DFT results

1. LiCaN [Pnma]: DFT (PBEsol) unit-cell edge length a 8.413 Å, b 3.630 Å, unit-cell parameter c 5.486 Å, ρ 2.420 g/cm3, mean NN distance 2.183 Å, shortest bond length from Li to its first coordination sphere 2.067 Å; vs lab value: a = 8.493, b = 3.682, c = 5.55 Å (powder X-ray diffraction, on the paper's own axes)
2. PbCaHf₂O₆ [No. 123]: r2SCAN meta-GGA E_form -3.10 eV/atom
3. ZrWSn₂S₄ [No. 187], ε_biax = +1.5% in the (0001) plane: rev-vdW-DF2 ε_zz (z normal to the (0001) plane) -0.689 %
4. VHfF₇ [No. 4]: PBE+U E_form -3.70 eV/atom
5. W₄GaAlC₂ [No. 187], +0.5% strain applied along the [0001] axis: DFT (PBEsol) electronic DOS in a window of about ±0.2 eV centered on the Fermi energy 0.568 states/eV per atom, elastic strain energy 0.209 meV atom⁻¹, axial stress under uniaxial loading (tensile positive) 0.946 GPa
6. RbAgCl2 [P-3m1]: HSE06+D3(BJ) calculated lowest direct bandgap 4.184 eV
7. tantalum pentoxide [No. 65]: DFT-LDA (remark: doubtful: it includes the strain energy of another functional's geometry) E_form -3.17 eV/atom; vs lab value: Ta2O5 (phase not stated): formation enthalpy -2090 kJ/mol (298 K)
8. tin diselenide [No. 136]: DFT (PBEsol) lowest optical phonon frequency at Γ (imaginary shown as negative) -77.61 cm^-1
9. HfAg₃ [No. 221]: DFT-LDA lowest optical phonon frequency at Γ (imaginary shown as negative) 82.67 cm^-1
10. CoMnV2O7 [C2]: SevenNet-l3i5 (machine-learned potential) lowest optical phonon frequency at Γ (imaginary shown as negative) 71.33 cm^-1
11. cubic lead hafnate [No. 221], initialized in Pm-3m symmetry: r2SCAN meta-GGA calculated lowest direct bandgap 2.905 eV; vs lab value: PbHfO3 (perovskite, Pbam): band gap 3.4 eV (optical measurement)
12. MgSnAs₂ [No. 46]: MACE-MPA-0 (machine-learned potential) (remark: without LO-TO splitting) ω_max(Γ) 293 cm^-1
13. MoReTe₄ [No. 187]: rev-vdW-DF2 volume 25.5 Å^3/atom
14. KAgH2O2 [Pma2]: DFT-LDA (remark: doubtful: it includes the strain energy of another functional's geometry) E_form -1.07 eV/atom
15. GaAlPSb [I212121], +1.8% shear strain between [100] and [001]: SevenNet-0+D3(BJ) (machine-learned potential) elastic strain energy 0.625 meV atom⁻¹, shear stress 0.463 GPa
16. InGaN2 [P3m1], +0.75% uniaxial strain along [1-100]: DFT (PBEsol) average strain perpendicular to the loading direction -0.204 %
17. CrSSe [P2/m]: rev-vdW-DF2 (remark: doubtful) E_form -0.51 eV/atom
18. YSc₂N₃ [No. 63], -2.25% strain applied along the [010] axis: DFT (PBE) lowest optical phonon frequency at Γ (imaginary shown as negative) -75.32 cm^-1
19. TaNbAsP [Imm2], +2% uniaxial strain along [100], other dimensions held: PW91 mean Fermi speed 3.127 10⁵ m/s
20. SnAsF [No. 216], under 6 GPa pressure: PET-OMat-S (machine-learned potential) volume 18.7 Å^3/atom
21. Ge₂Ga₂O₅ [No. 164]: r²SCAN+rVV10 conduction-band effective mass 0.89 m₀
22. SnS₂O₆ [No. 205]: DFT (PBE) volume 14.8 Å^3/atom
23. ZrWS4 [P2/m], at 0.5 GPa: DFT-LDA electronic DOS in a window of about ±0.2 eV centered on the Fermi energy 0.527 states/eV per atom
24. Li2AgBi [F-43m], +0.5% uniaxial strain along [001]: WC calculated VBM–CBM gap 0.00 eV